DFT results

When SnC2N2S2 (space group P-1) is calculated with r²SCAN+rVV10 (remark: doubtful: two programs disagree under rVV10), the lattice parameter a is 4.823 Å. Experiment gives SnC2N2S2 (P-1) a = 4.879, b = 5.669, c = 10.184 Å (single crystal, 143 K, single-crystal X-ray diffraction, on the paper's own axes).